Computed values

Sr2PdO3(001) covered by Al(110)
functional: r2SCAN+rVV10
remark: this method failed a lab check: work of separation
work of separation: 1.74 J/m²

junction between InAs and AlAs on a (001) In0.498Ga0.502As substrate
functional: HSE06+SOC
electron barrier from the first layer into the second: 0.791 eV
hole barrier from the first layer into the second: 0.557 eV
calculated first layer's gap: 0.317 eV
calculated second layer's gap: 1.67 eV

MoSe2(0001) covered by KrF2(112)
functional: r2SCAN+rVV10
work of separation: 0.191 J/m²
shortest distance across: 2.92 Å
interface dipole: 0.806 eV

Cu2MgSiS4(010) covered by TiB2(0001), lattice match 2
functional: r2SCAN+rVV10
remark: this method failed a lab check: work of separation
work of separation: 2.62 J/m²

BiAsO4 (space group P21/c)
functional: r2SCAN
volume: 13.5 Å³/atom
measured: volume = 13.35 Å³/atom (diffraction)

P-421m BaSe3(001) on P-43m Cu3VS4(100)
functional: r2SCAN+rVV10 with HSE06 band edges
valence offset (film less substrate): -1.00 eV
conduction offset (film less substrate): -1.15 eV

Cmce P(010) on Fd-3m Si(110), fit 2
functional: r2SCAN+rVV10
work of separation: 1.16 J/m²
shortest distance across: 2.29 Å
interface dipole: 0.258 eV

RbSmSe2(11-20) covered by SrNb4O6(001)
functional: r2SCAN+rVV10
remark: this method failed a lab check: work of separation
work of separation: 0.778 J/m²

SrTa2O6(100)/orthorhombic BaTiO3(010)
functional: r2SCAN+rVV10 with HSE06 band edges
valence offset (film less substrate): -0.505 eV
conduction offset (film less substrate): 0.782 eV

PtCoO2(01-12) covered by Ag(110), lattice match 2
functional: r2SCAN+rVV10
work of separation: 1.66 J/m²
shortest distance across: 2.50 Å
contact potential: -0.829 eV

PdTe(10-11) covered by TiSe2(0001)
functional: r2SCAN+rVV10
work of separation: 0.621 J/m²
shortest distance across: 2.53 Å
contact potential: 0.446 eV

TiTaC2 (space group R-3m)
functional: r2SCAN
energy given off on taking up solid Ni: 0.00 eV per Ni atom
mass that the first step takes up as Ni: 0.0 %

Cu3VS4(110) covered by BiFeO3(11-20)
functional: r2SCAN+rVV10
work of separation: 0.977 J/m²
shortest distance across: 1.89 Å
interface dipole: 0.439 eV

Pa3Al (space group Pm-3m)
functional: r2SCAN
density: 12.97 g/cm³
energy above competing phases: 46 meV/atom
cohesive energy: 5.80 eV/atom
states at Fermi level: 2.12 per eV per atom

P6/mmm YB2(11-20) on P63/mmc CrSb(10-10)
functional: r2SCAN+rVV10
work of separation: 1.88 J/m²
shortest distance across: 2.40 Å
contact potential: -2.00 eV

BeO(0001)B covered by Si2N2O(110), lattice match 3
functional: r2SCAN+rVV10
work of separation: 2.12 J/m²
shortest distance across: 1.55 Å
interface dipole: 2.94 eV

TiN(110) (rock salt structure) covered by Ni(111)
functional: r2SCAN+rVV10
work of separation: 3.44 J/m²
work of adhesion (at most twice the metal's surface energy): 3.44 J/m²
contact angle: 66.8 degrees
spacing: 1.91 Å

RuGa2(010)/Ge2Sb2Te5(0001)
functional: r2SCAN+rVV10 with HSE06 band edges
valence offset (film less substrate): 0.608 eV
conduction offset (film less substrate): 0.865 eV

NiGe(001) contact to MnTiO3(01-12)
functional: r2SCAN+rVV10 with HSE06 band edges
remark: this method failed a lab check: a barrier's change between two metals on one substrate
electron barrier: 1.38 eV
hole barrier: 1.97 eV

fcc Co(111) covered by AuSn4(001)
functional: r2SCAN+rVV10
work of separation: 2.43 J/m²
shortest distance across: 2.51 Å
contact potential: -0.788 eV

rhombohedral InSe(0001) covered by Ta(111)
functional: r2SCAN+rVV10
shortest distance across: 2.55 Å
interface dipole: -1.33 eV

ThO2(111) covered by β-W(111)
functional: r2SCAN+rVV10
shortest distance across: 2.03 Å
interface dipole: 1.87 eV

LiH(100)/Si(110), lattice match 4
functional: r2SCAN+rVV10 with HSE06 band edges
valence offset (film less substrate): -1.29 eV
conduction offset (film less substrate): 1.56 eV

AlNbO4(20-1) covered by CaF2(110)
functional: r2SCAN+rVV10
work of separation: 0.404 J/m²
shortest distance across: 2.25 Å
interface dipole: -1.40 eV